- Al1 Cd3 Ga2 Sb3 Te3 (Cm): DFT-HSE06 calculated energy band gap 0.94 eV
- In3 Ni2 (P-3m1), under uniaxial strain of +0.8% in the [11-20] direction: DFT-r2SCAN average volume per atom 17.7 Å3/atom; vs experiment: unstrained In3 Ni2 (P-3m1): volume = 17.65 Å³/atom (diffraction)
- FrFeF6 (R-3m): DFT-r2SCAN lowest Γ-point phonon frequency excluding acoustic modes (imaginary reported as negative) -36.64 cm-1
- MgGeN2 (I-42d): MS1 hole effective mass (harmonic mean over directions) 0.591 mₑ
- Ge1 Hf1 O4 (Cmmm): MS2 (remark: doubtful: it includes the strain energy of another functional's geometry) formation energy -2.53 eV/atom
- Al1 Hf4 N4 (I4/m): PET-OMat-S (machine-learned potential) lowest Γ-point phonon frequency excluding acoustic modes (imaginary reported as negative) 120.4 cm-1
- N2S3O (Cc), at 2 GPa: r2SCAN+D3(BJ) largest N–ligand distance in the first coordination shell 1.631 Å, ΔV/V -10.89 %
- Y2Fe2BC (Imma): DFT-PBEsol formation energy -0.39 eV/atom
- Ge1 In1 N2 Zr4 (P-6m2): DFT-r2SCAN formation energy -1.25 eV/atom
- Cd2 La1 (P6/mmm): BEEF-vdW density of electronic states g(E) within roughly 0.2 eV on either side of the Fermi level 0.802 states/eV per atom, Fermi-surface average of vF 4.570 10⁵ m/s
- Lu1 Se4 Ta1 (P2/c): DFT-HSE06 calculated energy band gap 1.15 eV
- Al1 N4 Sc3 (C2/m), +0.75% equibiaxial strain in (001): DFT-PBEsol strain energy 1.575 meV atom⁻¹, direction-averaged in-plane stress σip (positive for tension) 3.419 GPa
- Al4 Cu1 Si1 (R-3m): PET-OMAD-S (machine-learned potential) VRH shear modulus G 32.24 GPa, E_VRH 86.14 GPa, elastic tensor component C11 138.2 GPa, elastic tensor component C12 62.38 GPa, elastic tensor component C13 63.25 GPa, elastic tensor component C33 134.0 GPa
- C3 Ge4 Si1 (P3m1): DFT-PBEsol formation energy 0.36 eV/atom
- Cu1 Ti1 (Pmma): rMS-RPBEl total magnetic moment per atom 0.43 μB/atom
- Hf3 Mg1 O4 (Pm-3m): RPA@r2SCAN formation energy -2.13 eV/atom
- FeB-type hafnium monosilicide, at 2.5 gigapascals: DFT (LDA) density of electronic states g(E) within roughly 0.2 eV on either side of the Fermi level 0.229 states/eV per atom
- Ba4 Br1 Sb1 Te2 (I4/mmm): DFT-PBEsol (remark: without LO-TO splitting) highest-frequency Γ mode without LO–TO splitting 112 cm-1
- Cs2KZrOH5 (I4mm), +1% uniaxial strain along [100]: DFT-r2SCAN low-frequency dielectric constant 9.8
- K2MgC2O6 (R-3m): evGW0@PBEsol calculated Eg^dir 7.700 eV
- Cd2Zn2STe3 (Amm2): DFT-PBEsol average volume per atom 28.5 Å3/atom
- GaAlNAs (P2221), -1% biaxial strain in the (010) plane: DFT-r2SCAN strain energy 1.684 meV atom⁻¹, direction-averaged in-plane stress σip (positive for tension) -1.605 GPa
- Ga1 V2 (I4/mmm): OFR2 density of electronic states g(E) within roughly 0.2 eV on either side of the Fermi level 0.904 states/eV per atom, Fermi-surface average of vF 2.698 10⁵ m/s
- S1 Se3 Te2 Y4 (C2): RS-DDH calculated energy band gap 2.43 eV
- FeNbO4 (iron(III) niobate) (Cmmm): MACE-MPA-0 (machine-learned potential) (remark: not the ground state) lowest Γ-point phonon frequency excluding acoustic modes (imaginary reported as negative) -105.0 cm-1
- Be1 Mg3 S1 Se1 Te2 (Cm): DFT-r2SCAN average ε∞ 5.032, directionally averaged long-wavelength refractive index 2.243
- C1 Mg1 Sb1 Sc2 (P4/mmm): SevenNet-0 (machine-learned potential) formation energy -0.69 eV/atom
- Au7 Pt1 (Fm-3m): DFT-PBEsol formation energy 0.01 eV/atom
- ZnZr3 (Pmmn): SCAN calculated energy band gap 0.00 eV
- In4 S1 Se5 (Cm), under uniaxial strain of -2.4% in the [010] direction: HSE06+D3(BJ) calculated Eg^dir 1.369 eV, strain energy 4.351 meV atom⁻¹, uniaxial stress σ (positive in tension) -2.435 GPa
- Bi1 Rh1 Se1 (P2_13): PET-MAD-S 1.6 (machine-learned potential) lowest Γ-point phonon frequency excluding acoustic modes (imaginary reported as negative) 75.56 cm-1, mean κ_lat (T = 300 K) 9.947 W/(m·K), average lattice thermal conductivity of the isotopically pure crystal at room temperature 10.08 W/(m·K)
- YSi2TaO8 (I-4): DFT-PBEsol hole effective mass (harmonic mean over directions) 1.504 mₑ, VRH shear modulus G 104.0 GPa, E_VRH 271.6 GPa, elastic tensor component C11 421.9 GPa, elastic tensor component C12 188.6 GPa